DFT results

Crystal  Symmetry  experiment  Theory  Bulk modulus [GPa]
Mn3Fe2CoNi3  P4mm  -  r2SCAN  157
Lu2Nb4Ga3C3  Cmcm  -  r2SCAN  148
2H-CuGaO2  P63/mmc  CuGaO2 (delafossite, R-3m): bulk modulus 202 GPa (powder)  r²SCAN+U  172
Sr3Sc2O6  I4/mmm  -  r2SCAN  113
DyNi2Si  Pnma  -  r2SCAN  141
Ti4Ta9V5Ge6C12  P3m1  -  r2SCAN  224
CuBeAlSi2S7  P61  -  r2SCAN  47
In3Hf4O12  R3  -  r2SCAN  194
perovskite-type YRh3B  -  -  r2SCAN  193
Ta2Nb10SnC4P7  P-6m2  -  r2SCAN  207